Calculated properties

LaYSn2 (P4/mmm); PBEsol (remark: without LO-TO splitting); highest zone-center phonon: 148 cm-1
NaCaLaBr6 (P3); PET-MAD-S 1.6 (machine-learned potential) (remark: without LO-TO splitting); highest zone-center phonon: 155 cm-1
In5PSb4 (R3m), +1.5% biaxial strain in the (0001) plane; MACE-MPA-0 (machine-learned potential) (remark: without LO-TO splitting); highest zone-center phonon: 273 cm-1
BaSrScNbO6 (Cm), +1% biaxial strain in the (001) plane; PBEsol (remark: without LO-TO splitting); highest zone-center phonon: 787 cm-1
Cs4Ca2Te3S (Cm); PBEsol (remark: without LO-TO splitting); highest zone-center phonon: 278 cm-1
KRbMg3GeP4 (P2); PET-MAD-S 1.6+D3(BJ) (machine-learned potential) (remark: without LO-TO splitting); highest zone-center phonon: 388 cm-1
Cu2SiS3 (Cmc21), -2% biaxial strain in the (001) plane; HSE06 (remark: without LO-TO splitting); highest zone-center phonon: 588 cm-1
K6O2Se (P-31m); SevenNet-l3i5 (machine-learned potential) (remark: without LO-TO splitting); highest zone-center phonon: 291 cm-1
Cs2MoOBr5 (I4mm), +3% biaxial strain in the (001) plane, other dimensions held; PBEsol (remark: without LO-TO splitting); highest zone-center phonon: 963 cm-1
Mg2YIr2 (I4/mmm), on the lattice of Mg2YFe2; MACE-MPA-0 (machine-learned potential) (remark: without LO-TO splitting); highest zone-center phonon: 344 cm-1
Y4InZn (P4/mmm); WC (remark: without LO-TO splitting); highest zone-center phonon: 159 cm-1
cadmium monoxide (I4/m), +3.6% uniaxial strain along [100], other dimensions held; PET-OMAD-S (machine-learned potential) (remark: without LO-TO splitting); highest zone-center phonon: 494 cm-1 [observed: unstrained CdO (rocksalt, Fm-3m): highest zone-centre phonon 262 cm⁻¹ (infrared measurements)]
CsCaTlF4 (I4mm); r²SCAN (remark: without LO-TO splitting); highest zone-center phonon: 421 cm-1
ScPd2Ga2 (P-3m1); HSE06 (remark: without LO-TO splitting); highest zone-center phonon: 243 cm-1
BaSr2CaPt (P4/mmm); MACE-MPA-0 (machine-learned potential) (remark: without LO-TO splitting); highest zone-center phonon: 180 cm-1
HfZrMoRh (P4mm), at 9 GPa; HSE06 (remark: without LO-TO splitting); highest zone-center phonon: 234 cm-1